Simulation summary

When an atomically thin sheet of ZnWO₄ (zinc tungstate) in C2/c, #15 (2 ML) is calculated with PBE+D3(BJ), the nearest-neighbor distance averaged over all atoms is 1.855 Å, the thickness excluding van der Waals radii is 10.92 Å and the average layer spacing d_avg is 6.457 Å.
When Ge1 N8 Si1 Sn4 in Pm, #6 is calculated with MACE-MPA-0 (machine-learned potential), the polycrystalline longitudinal elastic wave velocity vl is 5.954 km/s, the polycrystalline transverse sound velocity is 2.677 km/s and the θD^el is 363.3 K.
We ran DFT (PBEsol) on a neutral Ge vacancy (site 2 of 6) in Ge3Si in P3m1 (32-atom cell) and found that its mean outward relaxation of the nearest neighbours around the defect is -0.315 Å and its max. displacement of host atoms is 0.340 Å.
When the (010) face of ordered Al₀.₇₅In₀.₂₅N in Cm, #8 (film thickness 8.0 Å) is calculated with vdW-DF-cx (remark: doubtful: it includes the strain energy of another functional's geometry), the specific surface energy is 2.24 J/m^2.
When ordered Ta₀.₂Nb₀.₈N in P6̄m2, #187 is calculated with DFT (r2SCAN), the lattice parameter a is 2.950 Å and the unit cell dimension c is 14.39 Å.
We ran DFT (PBE) on the (111) face of antifluorite potassium telluride (film thickness 9.5 Å) and found that its ionisation energy is 3.52 eV.
We ran DFT (PBEsol) on the (112̄0) face of Al1 Au1 Ni2 Sb2 in R3m, #160 (film thickness 6.2 Å) and found that its specific surface energy is 1.07 J/m^2.
We ran DFT (PBEsol) on NbP (niobium phosphide) in I4₁md, #109 (remark: doubtful) and found that its polycrystalline shear modulus in the Voigt-Reuss-Hill approximation is 104.2 GPa, its modulus of elasticity (Hill average) is 266.9 GPa, its elastic constant C11 is 353.8 GPa, its elastic constant C12 is 158.5 GPa, its elastic constant C13 is 138.9 GPa and its elastic constant C33 is 265.7 GPa. Experiment gives it a C11 of 350 GPa (tetragonal non-centrosymmetric, single crystal, 77 K, ultrasound pulse-echo) and a C33 of 270 GPa (tetragonal non-centrosymmetric, single crystal, 77 K, ultrasound pulse-echo).
We ran vdW-DF-cx on GeSi3 in C2/m (remark: doubtful: it includes the strain energy of another functional's geometry) and found that its formation energy from the elements is 0.02 eV atom⁻¹.
We ran DFT (PBE) on the In_Pb defect (site 2 of 2) in Pb₂ZrTiO₆ (PZT 50/50) in P4mm, #99 (1-in-8 replacement) and found that its ΔE_sub is 0.98 eV.
When AlGa2Nb3N8 in Pm is calculated with SevenNet-l3i5 (machine-learned potential), the polycrystalline transverse sound velocity is 2.615 km/s and the θD^el is 361.4 K.
We ran DFT (PBEsol) on Ag substituting for Ir in Ti3IrSi4 in Pm (1 in 4) and found that its average DOS within approximately ±0.4 eV of the Fermi level is 0.548 states/eV per atom.
When the (010) surface of Zr4CN in Cmmm (3.8 Å film) is calculated with PET-MAD-S 1.6 (machine-learned potential), the specific surface energy is 2.08 J/m^2.
We ran MS2 on the (10-10) surface of NbMo2 in P-3m1 (13.1 Å film) (remark: doubtful: the cells may differ in a second way, such as a distortion that only some of them made, so their differences needn't come from the stated change) and found that its average DOS within approximately ±0.2 eV of the Fermi level is 0.888 states/eV per atom.
We ran DFT (PBE) on the (100) surface of WTi5C6 in C2/m (19.2 Å film) and found that its average DOS within approximately ±0.2 eV of the Fermi level is 0.249 states/eV per atom.
When the neutral V_B defect in Al1 As1 B1 Sb1 in Pmm2, #25 (supercell size: 32 atoms, reference: pure elements) is calculated with DFT (PBEsol), the formation energy E_f is -0.70 eV.
We ran DFT (LDA) on Al2 Co3 Fe1 in P3̄m1, #164 (remark: doubtful: it includes the strain energy of another functional's geometry) and found that its formation energy referenced to the Pm3̄m phases of CoAl and CoFe is -0.969 meV/atom.
When the (010) face of Ge1 Ir1 Nb1 in Pnma, #62 (film thickness 7.8 Å) is calculated with revPBE, the vacuum work function is 4.47 eV.
When the (112̄0) face of Ge3 Si1 Sn2 in P3m1, #156 (d_slab = 6.3 Å, hydrogen termination) is calculated with DFT (PBEsol), the nucleus-to-nucleus film thickness excluding hydrogen atoms is 4.300 Å and the closest contact distance among atoms other than hydrogen is 2.394 Å.
We ran hybrid DFT (HSE06) on PbTe in P63/mmc and found that its calculated bandgap is 0.42 eV. When PbTe (cubic) is measured, the band gap is 0.32 eV (300 K, direct).
We ran DFT (PBE) on the neutral V_Al defect in Al1 Mg1 O4 Sc1 in R3m, #160 (28-atom supercell) and found that its mean outward relaxation of the nearest neighbours around the defect is 0.204 Å and its max. displacement of host atoms is 0.481 Å.
When In2GeSiO7 in Cm is calculated with revPBE (remark: doubtful: it includes the strain energy of another functional's geometry), the formation energy from the elements is -1.67 eV atom⁻¹.
When the (112̄0) face of Co1 Fe1 in P6̄m2, #187 (film thickness 8.6 Å) is calculated with DFT (PBE) (remark: doubtful), the average DOS within approximately ±0.2 eV of the Fermi level is 2.483 states/eV per atom.
We ran DFT (LDA) on an atomically thin sheet of ordered Mg₀.₅Cd₀.₅I₂ in C2/m, #12 (2 ML) and found that its ionisation energy is 6.55 eV.